* IrRu (space group P4/mmm): GGA-PBEsol c13 245.2 GPa, c33 617.2 GPa, c44 293.2 GPa, Poisson's ratio from the Hill-averaged bulk and shear moduli 0.229, longitudinal sound velocity v_l (polycrystalline) 6.272 km/s, polycrystalline transverse sound velocity 3.718 km/s
* aluminum (space group Fm-3m), at 5 GPa: PBE+D4 calculated E_gap 0.00 eV; vs observed: Al (Fm-3m) at ambient pressure: band gap 0 eV (a metal, no gap)
* AlAgLi2 (space group F-43m): GGA-PBEsol (remark: without LO-TO splitting) top zone-centre optical mode 407 1/cm
* NiSc (space group Pm-3m): LDA (VWN) density of electronic states g(E) within roughly 0.2 eV on either side of the Fermi level 0.645 states/eV per atom, mean magnitude of the group velocity on the Fermi surface 6.142 10⁵ m/s
* ScGaN2 (space group R-3m), +1% biaxial strain in the (0001) plane: HSEsol calculated E_gap 2.60 eV
* gallium(III) sulfide (space group C2/m): GGA-PBEsol atomic volume 19.1 Å^3/atom; vs observed: Ga2S3 (Cc): volume 21.34 Å³/atom (294 K, diffraction)
* Ti4CN3 (space group P4/mmm): PET-OMAD-S (machine-learned potential) Voigt–Reuss–Hill shear modulus 174.8 GPa, VRH Young's modulus 431.3 GPa, c11 495.1 GPa, c12 202.8 GPa, c13 116.3 GPa, c33 572.3 GPa
* ordered Ta0.5Nb0.5P (space group P-6m2): GGA-PBEsol density of electronic states g(E) within roughly 0.2 eV on either side of the Fermi level 0.176 states/eV per atom, mean magnitude of the group velocity on the Fermi surface 3.515 10⁵ m/s, Voigt–Reuss–Hill shear modulus 128.4 GPa, VRH Young's modulus 319.3 GPa, c11 296.1 GPa, c12 121.2 GPa
* ordered Hg0.5Zn0.5Se (space group P3m1): Stillinger-Weber (force field) (remark: without LO-TO splitting) top zone-centre optical mode 317 1/cm
* C15 ZrMo2 (space group Fd-3m), at 2.5 GPa: WC+SOC density of electronic states g(E) within roughly 0.2 eV on either side of the Fermi level 0.545 states/eV per atom
* zincblende Si0.5Ge0.5, -1% biaxial strain in the (001) plane: DFT-LDA hole eff. mass (directional harmonic avg.) 0.167 m_0, strain-induced change in total energy 2.148 meV/atom, mean in-plane stress (negative in compression) -1.698 GPa
* wurtzite indium nitride (space group P6_3mc), at 20 GPa: GGA-PBEsol atomic volume 13.7 Å^3/atom; vs observed: InN (P63mc) at ambient pressure: volume 15.39 Å³/atom (diffraction)
* β-silicon carbide: GGA-PBEsol Voigt–Reuss–Hill shear modulus 187.1 GPa, VRH Young's modulus 437.8 GPa, c11 389.2 GPa, c12 137.0 GPa, c44 243.8 GPa; vs observed: shear modulus 168.3 GPa (β, cubic), Young's modulus 480 GPa (β, single crystal, whisker), C11 395 GPa (3C, single crystal), C12 142 GPa (zinc blende (3C, beta), quoted earlier experiment), C44 256 GPa (cubic)
* cristobalite-type boron arsenate: mBJ (remark: doubtful) hole eff. mass (directional harmonic avg.) 2.857 m_0
* zincblende aluminum phosphide, at 8 GPa: GGA-PBEsol calculated E_gap 1.29 eV; vs observed: AlP (F-43m) at ambient pressure: band gap 2.5 eV (300 K)
* AlBAs2 (space group P-4m2), +1% uniaxial strain along [100], other dimensions held: PBE+D3(BJ) strain-induced change in total energy 1.010 meV/atom, uniaxial stress (+ tensile, − compressive) 1.796 GPa